Calculated properties

| crystal | space group | system | method | remark | result | measured |
|---|---|---|---|---|---|---|
| Ga5PAs4 | Imm2 | +1.5% biaxial strain in the (001) plane | r²SCAN | - | E_strained − E_unstrained 3.799 meV/atom; average in-plane normal stress (+ tensile, − compressive) 1.845 GPa | - |
| Mn6NiAs2 | P-62m | - | SevenNet-l3i5 (machine-learned potential) | - | bulk modulus K 152 GPa | - |
| Sc2S2Se | R-3m | - | rev-vdW-DF2 | - | formation energy per atom -1.91 eV/atom | - |
| Ti5ZnGe2 | I4/mmm | - | SevenNet-0 (machine-learned potential) | - | bulk modulus K 125 GPa | - |
| Mn5CoNi | R3m | -1% biaxial strain in the (0001) plane | r²SCAN | - | calculated energy band gap 0.00 eV | - |
| BaRhPb3 | I4mm | - | BEEF-vdW | - | cell volume per atom 31.0 Å3/atom | - |
| P4SeO7 | P-1 | at 6 gigapascals | rev-vdW-DF2 | - | average electron effective mass 0.77 m₀ | - |
| SrRh6Sn3As | P-6m2 | - | GGA-PBEsol | - | formation energy per atom -0.55 eV/atom | - |
| SnV2S6 | C2/m | FM ordering | OFR2 | - | total magnetic moment per atom 0.22 Bohr magnetons per atom | - |
| HfNbMoS6 | R3 | - | rVV10 | not the ground state | formation energy per atom -1.13 eV/atom | - |
| PbCrS2 | P4/nmm | - | GGA-PBEsol | - | theoretical density 6.328 g/cm3; average nearest-neighbor distance 2.451 Å; unit-cell parameter a 4.429 Å; c-axis length 8.652 Å; mean Pb-site bond distance (CN = 14) 3.440 Å | - |
| WAs2 (tungsten diarsenide) | Cmc21 | -0.5% [001] uniaxial strain | r²SCAN | - | unit-cell parameter a 3.306 Å; length of lattice vector b 11.74 Å; c-axis length 5.280 Å; theoretical density 10.81 g/cm3; average nearest-neighbor distance 2.462 Å; distance from arsenic to the closest atom in its first coordination shell 2.397 Å | - |
| cubic perovskite rubidium manganese trichloride | - | - | LDA | - | maximum site-projected spin moment 4.165 μB | RbMnCl3 (phase not stated): ordered moment 3.9 μB (for Mn, 4.2 K, from (100)+(003)+(101) magnetic lines, neutron diffraction) |
| Nb3VO8 | Pmmm | - | r²SCAN | - | formation energy per atom -2.81 eV/atom | - |
| Rb2Cu2TiS4 | P42/mcm | - | GGA-PBEsol | - | cell volume per atom 22.3 Å3/atom | volume 22.95 Å³/atom (153 K, diffraction) |
| TaHf2Cr4Mo | Pmmm | - | MACE-MPA-0 (machine-learned potential) | - | formation energy per atom 0.27 eV/atom | - |
| alpha-carbon tetrafluoride | C2/c | at 3 gigapascals | LDA | - | average electron effective mass 1.70 m₀ | - |
| TiTaSe4 | C2/m | - | r2SCAN+rVV10 | - | density of states within about 0.2 eV of the Fermi energy 0.421 states/eV per atom | - |
| Nb5C4N | R-3m | at 5 GPa | SG4 | - | cell volume per atom 10.7 Å3/atom | - |
| Mg3MnO4 | Cmmm | - | HISS | not the ground state | total magnetic moment per atom 0.62 Bohr magnetons per atom | - |
| MgPb3S2Se2 | R-3m | - | GGA-PBEsol | - | cell volume per atom 24.9 Å3/atom | - |
| NiRu3Co2 | Amm2 | (100)-plane biaxial strain: +4.5% | PET-OMat-S (machine-learned potential) | - | E_strained − E_unstrained 60.52 meV/atom; average in-plane normal stress (+ tensile, − compressive) 16.04 GPa | - |
| EuNi4Sb2 | R-3m | - | HSE06 | doubtful | formation energy per atom -0.43 eV/atom | - |
| CrGeAl2 | I4/mmm | - | PBEsol+DMFT | - | long-time d-shell moment in the paramagnet (maximum over sites) 1.828 μB; largest instantaneous d-shell magnetic moment 2.568 μB | - |